Simulation summary

A sheet of C2As2Te (P-3m1) (1 layer) was studied in PBE+D3(BJ), where its calculated band gap equals 0.00 eV.

AuAlAsBr (Cc) was studied in HSE06@PBE, where its calculated band gap equals 2.01 eV.

Within PBE, an ultrathin sheet of Mo₃WTe₈ is found to have a calculated band gap of 0.00 eV.

Within LDA, the (010) face of Rb₂CaHfSe₄ (C2/m) (8.1 Å film) is found to have a calculated band gap of 2.10 eV.

Within PBE, the (110) face of TiNiCu (I4mm) (6.6 Å film) is found to have a calculated band gap of 0.00 eV.

Within PBE, the (001) face of Al₄SiO₈ (C2/m) (14.8 Å film) is found to have a calculated band gap of 2.53 eV. Measurements on bulk Al4SiO8 (mullite, Pbam) find a band gap of 7.7 eV (single crystal, electron energy loss).

Within HSE06, an ultrathin sheet of Zr₂N₂ClBr (R3m) (2 layers) is found to have a calculated band gap of 2.50 eV.

Within PBE, the (112̄0) face of ScAlN₂ (R3̄m) (7.6 Å film) is found to have a calculated band gap of 0.50 eV.

Within optB86b-vdW, MnCo₃ (Pm3̄m) (remark: doubtful) is found to have a calculated band gap of 0.00 eV.

sodium hydride (Fm3̄m) was studied in PW91, where its calculated band gap equals 3.77 eV.

A sheet of B4N3P (R-3m) (3 layers) was studied in PBE+D3, where its calculated band gap equals 2.64 eV.

Within PBEsol, the (112̄0) face of CoRhAl (P3m1) (5.4 Å film) is found to have a calculated band gap of 0.00 eV.

cubic strontium titanate (Pm3̄m) was studied in PBE+U, where its calculated band gap equals 2.11 eV. Measurements on it find a band gap of 3.2 eV (bulk).

AlGaBP₃ (Pm) was studied in HSE06@PBE, where its calculated band gap equals 1.64 eV.

Pb3HfZrTiO9 (P3m1) was studied in PBE, where its calculated band gap equals 2.79 eV.

The (112̄0) face of RbTiPBr₂ (P6̄m2) (8.4 Å film) was studied in PBE, where its calculated band gap equals 0.15 eV.

Within r²SCAN, the (001) face of CoPd (C2/m) (17.5 Å film) is found to have a calculated band gap of 0.00 eV. In experiments on bulk Pd0.5Co0.5 (alloy), the band gap is 0 eV (metallic, no gap).

The (110) face of fcc cobalt (6.2 Å film) was studied in LDA, where its calculated band gap equals 0.00 eV. Measurements on bulk Co (A1, Fm-3m) find a band gap of 0 eV (metallic, no gap).

Within HSE06@PBE, Ba₄Ge₂Se₄Te₃S (Pm) is found to have a calculated band gap of 1.81 eV.

Within PW91, the (112̄0) face of InAlPSb (R3m) (10.8 Å film) is found to have a calculated band gap of 0.86 eV.

An ultrathin sheet of α-germanium selenide (2 layers) was studied in PBE0@PBE, where its calculated band gap equals 2.12 eV. Experiment gives GeSe (Pnma) a band gap of 1.26 eV (nanostructure, 4 layers, diffuse reflectance).

Within LDA, tungsten difluoride dioxide (Cmcm) is found to have a calculated band gap of 2.30 eV.

The (010) surface of SnGe2STe2 (Cm) (4.2 Å film) was studied in HSE06@PBE, where its calculated band gap equals 1.51 eV.

Within PBEsol, the (110) face of TaV₄ (C2/m) (8.1 Å film) is found to have a calculated band gap of 0.00 eV.

Within PBE0@PBE, an ultrathin sheet of 1T-tin disulfide (1 layer) is found to have a calculated band gap of 3.09 eV. In the lab, SnS2 (P-3m1) shows a band gap of 2.27 eV (monolayer).

Within HSE06@PBE, the (110) surface of BN (F-43m) (7.6 Å film) is found to have a calculated band gap of 3.94 eV. In experiments on bulk BN (zincblende, F-43m), the band gap is 6.4 eV (300 K, indirect).

Al₂AsP (P4̄m2) was studied in PBE0@PBE, where its calculated band gap equals 2.54 eV.

Within LDA, the (100) face of InGaSTe (Pmn2₁) (8.2 Å film) is found to have a calculated band gap of 0.42 eV.

The (112̄0) face of wurtzite cadmium sulfide (P6₃mc) (4.1 Å film) was studied in PBE, where its calculated band gap equals 2.54 eV. In the lab, bulk CdS (P63mc) shows a band gap of 2.4 eV (295 K).

The (001) face of PdAu (P2/m) (18.4 Å film) was studied in PBE, where its calculated band gap equals 0.00 eV.

Within PBE+D3(BJ), a sheet of WMoSTe3 (Cm) (3 layers) is found to have a calculated band gap of 0.43 eV.

The (112̄0) face of InPb (R3̄m) (14.0 Å film) was studied in RPBE, where its calculated band gap equals 0.00 eV. As measured, bulk InPb (phase not stated) has a band gap of 0 eV (a metal, no gap).